PBEsol run on IrPtSi2 (Pmc2_1) (remark: without LO-TO splitting) finished: top zone-centre optical mode = 446 cm⁻¹
LDA run on alpha-Al2O3 (R-3c) finished: atomic volume = 8 Å³ per atom; vs measured: volume 8.53 Å³/atom (diffraction)
LDA run on TaC (F-43m), (110) surface plane, 8.4 Å film finished: work function φ = 4.4 eV; vs measured: TaC (Fm-3m): work function 3.7 eV (approximate, in vacuum)
GFN1-xTB (tight binding) run on Sn2Ge3Si3 (P3m1) finished: Hill shear modulus = 23.55 GPa, modulus of elasticity (Hill average) = 63.29 GPa, single-crystal elastic constant C11 = 97.86 GPa, single-crystal elastic constant C12 = 50.32 GPa, single-crystal elastic constant C13 = 48.58 GPa, single-crystal elastic constant C33 = 119.7 GPa
PBEsol run on Ti3CN2 (Cmmm) finished: formation energy = -1.6 eV atom⁻¹
LAK run on Cu3Ni (Pm-3m) finished: density of states N(E) averaged over approximately EF ± 0.4 eV = 0.549 states/eV per atom
GFN1-xTB (tight binding) run on Ge7Si5 (P3m1) finished: bulk modulus B = 75 GPa
WC run on MgAl3Si8 (R-3m) finished: atomic volume = 18 Å³ per atom